crystal	space group	case	method	remark	theoretical smallest direct gap [eV]	lab value
In$_3$GaSe$_3$S	-	2D form, under an in-plane biaxial strain of +2.4%	HSE06@PBE	-	2.262	-
Bi$_2$AsPO$_8$	#5	-	PBE0@PBE	-	5.560	-
Mg$_3$HgO$_4$	#65	(100) in-plane biaxial strain of -2.25%, no out-of-plane cell relaxation	HSE06@PBE	-	2.645	-
alpha-Si3N4	P31c	+1% biaxial strain in the (0001) plane	HSE06@PBE	-	5.958	unstrained Si3N4 (P31c): optical gap = 5.6 eV (powder, diffuse reflectance edge)
SiO2	Fd-3m	-	B3LYP	-	7.336	SiO2 (P42/mnm): optical gap = 8.75 eV (single crystal, 290 K, optical absorption threshold)
La$_2$YLuO$_6$	#6	(100) in-plane biaxial strain of +1.6%, no out-of-plane cell relaxation	HSE	-	5.548	-
zinc-blende GeC	#216	+1% (001) biaxial strain	PBE0@PBE	-	5.020	-
ScGa$_2$AlN$_4$	#6	-	revTPSS	-	2.484	-
VCoSi	#216	+3% uniaxial deformation along [001], cell otherwise fixed	revPBE	-	0.938	-
InGa$_2$N$_3$	#8	-	r²SCAN	-	1.054	-
tetragonal PbTiO3	P4mm	+0.8% uniaxial strain along [001]	GW (G₀W₀@PBE)	-	4.512	-
Ga$_2$SeS	#160	-	GW (G₀W₀@PBE)	-	2.121	-
ZrSi$_2$O$_6$	#21	-1.5% (100) biaxial strain	DFT-LDA	-	5.193	-
WSeTe	#164	-	HSE	-	1.746	-
Mg6SeSTe4	No. 143	-	HSE06@PBE	-	2.777	-
Ca$_2$SSe	#156	keeping the Cd$_2$SSe lattice	GGA-PBE	-	3.833	-
Sc$_3$InAlN$_5$	#8	-	GGA-PBE	-	1.478	-
Ba2YPaO6	Fm-3m	at 10 GPa	HSE	-	5.754	-
CdHgS2	P-6m2	-	HSE06@PBE	-	0.989	-
open-framework Si (Si24)	-	-2.25% (001) biaxial strain	HSE	-	1.075	unstrained Si (Cmcm): smallest direct gap = 1.51 eV (single crystal, optical absorption)
K$_4$Ag$_2$AsBi	#38	+3% (001) biaxial strain	HSE06@PBE	-	1.675	-
WSSe	-	2D form	GGA-PBE	-	1.734	-
SnSiC2	P63mc	-	B3LYP	-	3.497	-
In$_3$AlAs$_4$	#8	-1% (001) biaxial strain	GGA-PBEsol	doubtful: the gap is so narrow that the bands may be crossed or inverted	0.143	-